[a learned potential, at 300 K with vibrations, on a structure that the potential relaxed and DFT didn't] AlMgO4Sc (space group R3m): mean atomic volume at T = 300 K from a machine-learned force field with lattice vibrations = 10.77 Å^3/atom
[a learned potential, at 300 K with vibrations, on a structure that the potential relaxed and DFT didn't] N6ScZr5 (space group C2/m): mean atomic volume at T = 300 K from a machine-learned force field with lattice vibrations = 11.83 Å^3/atom
[a learned potential, at 300 K with vibrations, on a structure that the potential relaxed and DFT didn't] Al2CoO4 spinel: mean atomic volume at T = 300 K from a machine-learned force field with lattice vibrations = 9.50 Å^3/atom
[a learned potential, at 300 K with vibrations, on a structure that the potential relaxed and DFT didn't] B2TaW (space group Amm2): mean atomic volume at T = 300 K from a machine-learned force field with lattice vibrations = 10.79 Å^3/atom
[a learned potential, at 300 K with vibrations, on a structure that the potential relaxed and DFT didn't] spinel ZnGa2O4 (space group Fd-3m): mean atomic volume at T = 300 K from a machine-learned force field with lattice vibrations = 10.32 Å^3/atom
[a learned potential, at 300 K with vibrations, on a structure that the potential relaxed and DFT didn't] lakargiite (CaO3Zr): mean atomic volume at T = 300 K from a machine-learned force field with lattice vibrations = 12.92 Å^3/atom; vs expt.: volume 12.87 Å³/atom (diffraction)
[a learned potential, at 300 K with vibrations, on a structure that the potential relaxed and DFT didn't] La2LiO6Sb (space group P21/c): mean atomic volume at T = 300 K from a machine-learned force field with lattice vibrations = 12.80 Å^3/atom; vs expt.: volume 12.81 Å³/atom (diffraction)